chalcopyrite MgSiP2 in I-42d; r²SCAN0; computed band gap: 2.8 eV; vs experiment: band gap = 2.2 eV
gold monoselenide (AuSe) in No. 12; revPBE+D3; computed band gap: 0.0 eV; vs experiment: band gap = 0.7 eV (β, bulk)
BaSn₂S₅ (barium tin sulfide) in No. 56; r²SCANh; computed band gap: 2.6 eV; vs experiment: BaSn2S5 (orthorhombic): band gap = 2.35 eV (single crystal, approximate value)
tetragonal thallium monosulfide in No. 140; vdW-DF3-opt2; computed band gap: 0.2 eV; vs experiment: band gap = 0.94 eV (thermal gap from electrical transport)
Ruddlesden-Popper strontium orthotitanate, using the r²SCAN-relaxed structure; HISS; computed band gap: 4.3 eV; vs experiment: optical gap = 3.46 eV (from a Tauc plot for an indirect gap, at an unstated temperature, by diffuse reflectance, on a powder)
CsTa₃O₁₂Se₂ in No. 164, using the r²SCAN-relaxed structure; PBEsol with its own U and V; computed band gap: 3.3 eV
monoclinic WO2 in P21/c; HSE06+D3; computed band gap: 0.0 eV
CuSO₄·5H₂O in No. 2; PBE0; computed band gap: 5.2 eV
higher manganese silicide Mn₁₅Si₂₆, using the r²SCAN-relaxed structure; HISS; computed band gap: 0.0 eV; vs experiment: band gap = 0.7 eV (single crystal, thermal gap, extrapolated to 0 K, corrected for MnSi precipitates, resistivity vs temperature)
Ta₂K₃AsS₁₁ in No. 9; PBE; computed band gap: 1.9 eV; vs experiment: optical gap = 2.21 eV (powder, electronic absorption spectroscopy)
Na6Si3OS8 in P21/c, on the r2SCAN structure; HSE06; computed band gap: 4.6 eV; vs experiment: Na6Si3OS8 (monoclinic): band gap = 3.57 eV
matlockite-type SrClF in P4/nmm; SCAN; computed band gap: 6.5 eV
CsGeI3 in R3m, on the r2SCAN+rVV10 structure; G0W0 from r²SCAN, plus r²SCAN's shift by spin-orbit coupling; computed band gap: 1.3 eV; vs experiment: band gap = 1.63 eV
Fe2Mo3O8 in P63mc, on the r2SCAN+U structure; B3LYP; computed band gap: 2.2 eV; vs experiment: band gap = 1.0 eV (polar hexagonal A2Mo3O8 (kamiokite type), single crystal, optical transmittance)
CaMn₂O₄ (calcium manganese oxide) in No. 57; PBE0; computed band gap: 4.7 eV
rutile-type chromium dioxide; r2SCAN; computed band gap: 0.0 eV
chalcopyrite copper gallium diselenide; BLYP; computed band gap: 0.0 eV; vs experiment: band gap = 1.68 eV (chalcopyrite)
zinc phosphorus trisulfide (Zn₂P₂S₆) in No. 12, r2SCAN+rVV10 optimized structure; QSGW; computed band gap: 4.0 eV; vs experiment: band gap = 3.5 eV
Ba₂GdInSe₅ (barium gadolinium indium selenide) in No. 36, r2SCAN+rVV10 optimized structure; CAM-B3LYP; computed band gap: 4.6 eV; vs experiment: band gap = 2.24 eV (diffuse reflectance)
PbVO₅SeF in No. 61, using the r²SCAN-relaxed structure; DD-r²SCANH with spin-orbit coupling; computed band gap: 4.9 eV; vs experiment: PbVO5SeF (orthorhombic): band gap = 2.69 eV
layered LCO, after r2SCAN+U structural relaxation; DD-RSH-CAM; computed band gap: 6.5 eV
mixed-valence perovskite AuCsBr₃, r2SCAN+rVV10 optimized structure; r²SCANh; computed band gap: 0.8 eV; vs experiment: band gap = 1.6 eV (optical measurement)
Mn₃Ta₂O₈ (manganese tantalum oxide) in No. 88, after r2SCAN+U structural relaxation; LC-ωPBE; computed band gap: 9.3 eV
witherite (barium carbonate) in No. 62; HSE06+D3; computed band gap: 6.3 eV